Calculations on In3Sc2YS6 (C2/m, No. 12) with PBEsol yield a calculated band gap of 0.4 eV. With PBEsol, we obtain for InP (indium(III) phosphide) (I4/m, No. 87) (remark: without LO-TO splitting) a top optical phonon of 357 cm⁻¹. Experiment gives InP (zinc blende (B3), F-43m) a highest zone-centre phonon of 306.9 cm⁻¹ (confocal micro-Raman). Calculations on Ga (R-3m) (at 1 GPa) with r2SCAN yield a lowest optical phonon at the zone centre (negative if imaginary) of 45.77 cm⁻¹. With HSE06, we obtain for ordered La3Sn0.5Si0.5C (Fm-3m, No. 225) a volume of 28 Å³ per atom. With LDA, we obtain for ordered MgBr0.5I1.5 (Pm, No. 6) a static permittivity of 7. With rigid-ion Morse (force field), we obtain for Ruddlesden-Popper ZrBa2O4 (+2% uniaxial strain along [100]) an energy relative to the unstrained cell of 4.793 meV/atom and a uniaxial stress, positive in tension of 4.362 GPa. Calculations on Mn4BeSe2Te3 (Cm, No. 8) with r²SCAN+rVV10 (remark: not the ground state) yield a volume of 27 Å³ per atom. Calculations on wurtz-stannite ZnAg2SiS4 (+1% biaxial strain in the (001) plane) with r2SCAN (remark: without LO-TO splitting) yield a top optical phonon of 523 cm⁻¹. Calculations on CaRhO6Br (P312) with AM05 yield a calculated smallest direct gap of 0.662 eV. Calculations on PtPdW (Cmcm, No. 63) (on the lattice of WPdNi) with PBEsol (remark: without LO-TO splitting) yield a top optical phonon of 299 cm⁻¹. With PBEsol, we obtain for ordered Sc0.5In0.25Al0.25N (C2/m, No. 12) (-1.6% uniaxial strain along [100]) a volume of 11 Å³ per atom. Calculations on Sc2AsTe (R-3m) with LAK yield a density of states within about 0.2 eV of the Fermi level of 0.479 states/eV per atom and a mean Fermi velocity of 4.559 10⁵ m/s. With AM05, we obtain for BiNbO4 (bismuth orthoniobate) (I41/a, No. 88) a hole mass (harmonic mean over directions) of 1.241 m_e. With PET-OMAD-S+D3(BJ) (machine-learned potential), we obtain for SnHf2S2Se4 (P3m1, No. 156) (+3% biaxial strain in the (0001) plane) an energy relative to the unstrained cell of 16.47 meV/atom and a mean in-plane stress, positive in tension of 3.778 GPa. Calculations on AlNbO4 (aluminium niobate) (I-4m2, No. 119) with r2SCAN yield a hole mass (harmonic mean over directions) of 2.852 m_e. Calculations on LaInSiSn (Pmmm) (on the lattice of LaInGaSn) with HSE06 yield a density of states within about 0.2 eV of the Fermi level of 0.452 states/eV per atom. Calculations on Sn2SiGe3 (P3m1, No. 156) with HSE06 yield an energy of formation of 0.1 eV per atom. With r2SCAN, we obtain for Mn6Ta3ZrHf2 (Cmmm, No. 65) a lattice constant a of 4.376 Å, a lattice constant b of 13.12 Å, a lattice constant c of 6.227 Å, a density of 12.27 g/cm³ and a mean distance to the nearest neighbour of 2.659 Å. Calculations on VMgO3 (Cmcm, No. 63) (+1.6% biaxial strain in the (100) plane, other dimensions held) with HSE06 yield a calculated band gap of 4.0 eV. With PBEsol, we obtain for Ga2Y (Cmcm, No. 63) (on the lattice of ScGa2) a lowest optical phonon at the zone centre (negative if imaginary) of 60.78 cm⁻¹. With PBEsol, we obtain for Li3Te2 (P4mm, No. 99) a lowest optical phonon at the zone centre (negative if imaginary) of 59.13 cm⁻¹. With QSGW, we obtain for Bi2CaO6 (P-31m, No. 162) a calculated band gap of 3.6 eV. Calculations on Cd2ZnTe3 (Imm2) with PET-OMAD-S (machine-learned potential) yield a mean lattice thermal conductivity at 300 K of 5.402 W/(m K) and a mean lattice thermal conductivity at 300 K with a single isotope of each element of 5.504 W/(m K). Calculations on Tl2SrO2 (R-3m, No. 166) (on the lattice of CaTl2O2) with LDA yield a calculated band gap of 1.6 eV. With PET-OMAD-S (machine-learned potential), we obtain for TaPdSi (Pnma) a volume of 15 Å³ per atom. Calculations on KPF6 (R-3) with DD-r²SCANH+SOC yield a calculated smallest direct gap of 14.72 eV. Calculations on Al2InScO6 (P-3m1, No. 164) (at 4 GPa) with r2SCAN yield a lowest optical phonon at the zone centre (negative if imaginary) of 117.0 cm⁻¹. Calculations on Zn6SeTe5 (R3) with r2SCAN yield a volume of 28 Å³ per atom. With HSE06, we obtain for Ni3RuLu2 (R-3m, No. 166) a volume of 15 Å³ per atom. With PBEsol, we obtain for CsRbAl2S4 (C2) (-3% uniaxial strain along [010], other dimensions held) an energy relative to the unstrained cell of 2.169 meV/atom and a uniaxial stress, positive in tension of -0.838 GPa. Calculations on NbGeSe (P4/nmm, No. 129) with r2SCAN (remark: doubtful: the cells may differ in a second way, such as a distortion that only some of them made, so their differences needn't come from the stated change) yield a density of states within about 0.4 eV of the Fermi level of 0.446 states/eV per atom. With PBEsol, we obtain for ordered In0.5Ga0.5S0.5Te0.5 (Pm, No. 6) (+2% biaxial strain in the (001) plane, other dimensions held) (remark: doubtful) a static permittivity of 20.